Calculated properties

Crystal	Symmetry	Case	Functional	Result	measured
TaNbAs2	Pmm2	-	PET-OMat-S (machine-learned potential)	volume 18 Å³ per atom	-
monoclinic C3O8Si	C2, monoclinic	-	GGA-PBEsol	formation energy -1.4 eV per atom	-
tetragonal O5TiW	I4mm, tetragonal	at p = 6 GPa	PET-MAD-S 1.6 (machine-learned potential)	volume 16 Å³ per atom	-
zinc-blende gallium(III) nitride	-	-	GFN1-xTB (tight binding)	shear modulus (Hill average) 54.43 GPa; Young's modulus (Hill average) 137.6 GPa	GaN (F-43m): Young's modulus 293 GPa (film, Berkovich nanoindentation); GaN (P63mc): shear modulus 120 GPa (isotropic average)